Calculated properties

## Y$_{6}$FeBi$_{2}$ in P-62m, no. 189
AM05 results
atomic volume: 27.0 A^3/atom

## PbZn$_{4}$Te$_{5}$ in R-3m, no. 166
r2SCAN results
volumetric mass density: 7.220 g/cm³
⟨d$_{NN}$⟩: 2.901 angstrom
lattice constant a: 4.141 angstrom
lattice parameter c: 51.42 angstrom
Pb-site bond length averaged over the 6 nearest neighbours: 3.182 angstrom

## Ge$_{2}$Al$_{2}$S$_{5}$ in P-3m1, no. 164
rev-vdW-DF2 results
near-Fermi-level density of states (DOS, window half-width ≈ 0.2 eV): 0.047 states/eV per atom

## ε-InSe in P-6m2, no. 187
evGW0@r2SCAN results
calculated band gap E$_{g}$: 1.38 eV
experimental value: band gap = 1.31 eV (4 K, near-band-edge photoluminescence peak)

## Co2PtNi in Amm2
PBEsol results
net magnetization: 1.20 μ_B/atom

## PuTe in Pm-3m, no. 221
BLYP results
net magnetization: 2.99 μ_B/atom

## YInTi$_{2}$O$_{7}$ in Imma, no. 74
BLYP results
calculated band gap E$_{g}$: 1.36 eV

## Na$_{3}$InCl$_{6}$ in R3, no. 146
PBEsol results
atomic volume: 24.8 A^3/atom

## YFe$_{2}$Sn$_{2}$ in I4/mmm, no. 139
v2-sregTM results
near-Fermi-level density of states (DOS, window half-width ≈ 0.2 eV): 0.475 states/eV per atom
spin polarization near the Fermi level: -16.67 %
largest on-site spin moment: 2.680 μB

## TaPtS$_{4}$ in P2/m, no. 10
r2SCAN+rVV10 results
volumetric mass density: 6.973 g/cm³
⟨d$_{NN}$⟩: 2.425 angstrom
lattice constant a: 5.693 angstrom
b: 3.512 angstrom
lattice parameter c: 6.006 angstrom
conventional-cell β: 90.31 deg

## ZrTi$_{3}$O$_{8}$ in Pm, no. 6, uniaxial [010] strain of -1.2%
PBEsol results
electron band mass: 3.71 m_e

## Si$_{5}$Ge$_{4}$Sn in Imm2, no. 44, uniaxial [001] strain of +2.4%
r2SCAN results
atomic volume: 22.7 A^3/atom

## Zr$_{2}$Ta$_{3}$Cr in R-3m, no. 166, uniaxial [1-100] strain of +1.2%
r2SCAN results
lattice constant a: 5.711 angstrom
lattice parameter c: 12.20 angstrom
volumetric mass density: 11.33 g/cm³
⟨d$_{NN}$⟩: 2.748 angstrom
shortest Ta–neighbor distance in the first coordination shell: 2.611 angstrom
maximum distance from Ta to its first-shell neighbors: 3.240 angstrom

## Sc2O in P-3m1
r2SCAN+rVV10 results
calculated band gap E$_{g}$: 0.00 eV

## CaHgGe in Pnma, no. 62
r2SCAN results
remark: doubtful
n(589 nm): 4.261
imaginary part of the refractive index at 589 nm: 3.691

## B5P2AsSb2 in P1, P1 order with 56% unlike pairs
AM05 results
hole effective mass (harmonic mean over directions): 0.272 m_e

## NbCo$_{4}$Pt in F-43m, no. 216, +3% (001) biaxial strain
LDA results
atomic volume: 12.0 A^3/atom

## GaTaO$_{4}$ in P1, no. 1
PBEsol results
calculated lowest direct bandgap: 2.925 eV

## WAlO4 in Immm, at 20 GPa
PBEsol results
remark: doubtful: the cells may differ in a second way, such as a distortion that only some of them made, so their differences needn't come from the stated change
near-Fermi-level density of states (DOS, window half-width ≈ 0.4 eV): 0.469 states/eV per atom

## RbHSe in P2$_{1}$/m, no. 11
HSE06 results
calculated band gap E$_{g}$: 3.60 eV

## SeO2 in P212121
rev-vdW-DF2 results
hole effective mass (harmonic mean over directions): 4.107 m_e

## ScCo2TaO6 in R3
r2SCAN results
remark: doubtful: the cells may be in different spin or electronic states, so their differences needn't come from the stated change; without LO-TO splitting
highest-frequency Γ mode without LO–TO splitting: 744 cm^-1

## Sr3CaO4 in Pm-3m
PBEsol results
heat of formation: -2.86 eV/atom

## quaternary Heusler CrFeCoGe in F-43m, no. 216
MACE-MPA-0 (machine-learned potential) results
G$_{H}$: 49.38 GPa
E$_{Hill}$: 135.8 GPa
elastic constant C$_{11}$: 203.4 GPa
elastic constant C$_{12}$: 171.0 GPa
elastic constant C$_{44}$: 99.50 GPa
polycrystalline Poisson's ratio ν (Hill average): 0.376